First-principles data

[DFT (PBE)] Ni6InAs (P4/mmm), (100) biaxial strain, ε∥ = +2.4%, ε⊥ = 0 (remark: doubtful): DOS near EF (about ±0.2 eV) = 0.673 states/eV per atom
[DFT (PBE)] face-centered cubic rhodium: DOS near EF (about ±0.2 eV) = 1.380 states/eV per atom, average Fermi velocity = 5.863 10⁵ m/s, Voigt–Reuss–Hill shear modulus = 155.8 GPa, E_Hill = 389.3 GPa, elastic stiffness constant C11 = 416.5 GPa, elastic stiffness constant C12 = 180.4 GPa [observed: shear modulus = 153 GPa, Young's modulus = 378 GPa, C11 = 412.6 GPa (single crystal, 300 K), C12 = 194 GPa (single crystal)]
[DFT (PBE)] Hf2ZrC2N (P3m1), +2.4% biaxial strain in the (0001) plane: DOS near EF (about ±0.2 eV) = 0.178 states/eV per atom, E_strain = 23.13 meV/atom, average of the two in-plane principal stresses (tension taken as positive) = 12.01 GPa
[rVV10] germanium carbide (Pm), +1% axial strain in the [100] direction: DOS near EF (about ±0.2 eV) = 0.233 states/eV per atom
[PBE+D3(BJ)] VZr2S3Se3 (P3m1): DOS near EF (about ±0.2 eV) = 0.256 states/eV per atom, spin polarization ratio near the Fermi energy = 59.35 %, maximum local spin moment = 1.151 μB
[optB88-vdW] SiSn (R-3m): DOS near EF (about ±0.2 eV) = 0.171 states/eV per atom, average Fermi velocity = 4.370 10⁵ m/s, Voigt–Reuss–Hill shear modulus = 24.75 GPa, E_Hill = 63.04 GPa, elastic stiffness constant C11 = 73.26 GPa, elastic stiffness constant C12 = 32.06 GPa
[PBE+D3(BJ)] ordered Ga2Se1.5Te1.5 (P2/m), constrained to the Al4Se3Te3 lattice: DOS near EF (about ±0.2 eV) = 0.356 states/eV per atom
[rSCAN] NiCu2Sn (P-6m2), constrained to the AgCu2Sn lattice: DOS near EF (about ±0.2 eV) = 0.643 states/eV per atom, average Fermi velocity = 5.336 10⁵ m/s
[DFT (PBE)] V6AlP (Pm-3): DOS near EF (about ±0.2 eV) = 1.371 states/eV per atom
[DFT (PBE)] BaMnSn2 (I4/mmm): DOS near EF (about ±0.2 eV) = 0.814 states/eV per atom, maximum local spin moment = 3.347 μB
[DFT-LDA] In4NAs3 (Pmm2), (010) biaxial strain, ε∥ = +2%, ε⊥ = 0 (remark: doubtful: the average over energy may be far from the value at the Fermi level itself, and can even change the other way): DOS near EF (about ±0.2 eV) = 0.054 states/eV per atom
[DFT-LDA] bcc iron, under biaxial strain of +4.5% in the (111) plane: DOS near EF (about ±0.2 eV) = 0.873 states/eV per atom, average Fermi velocity = 4.157 10⁵ m/s, spin polarization ratio near the Fermi energy = 20.97 %, maximum local spin moment = 2.317 μB, E_strain = 54.84 meV/atom, average of the two in-plane principal stresses (tension taken as positive) = 17.54 GPa [observed: unstrained Fe (Im-3m): ordered moment = 2.2 μB (for Fe, neutron scattering)]
[DFT-LDA] diiron carbide (Pnnm), (100) biaxial strain, ε∥ = +3%, ε⊥ = 0: DOS near EF (about ±0.2 eV) = 0.788 states/eV per atom, spin polarization ratio near the Fermi energy = -58.54 %, maximum local spin moment = 1.848 μB
[DFT (PBE)] YIrC2 (Amm2), constrained to the YCoC2 lattice: DOS near EF (about ±0.2 eV) = 0.319 states/eV per atom, average Fermi velocity = 4.087 10⁵ m/s
[DFT-LDA] Fe4P (Pm-3m): DOS near EF (about ±0.2 eV) = 1.307 states/eV per atom, spin polarization ratio near the Fermi energy = -41.88 %, maximum local spin moment = 3.005 μB
[DFT (PBEsol)] CsCl-type ruthenium aluminide, (001) biaxial strain, ε∥ = +2.4%, ε⊥ = 0: DOS near EF (about ±0.2 eV) = 0.822 states/eV per atom, average Fermi velocity = 5.387 10⁵ m/s, average of the two in-plane principal stresses (tension taken as positive) = 10.62 GPa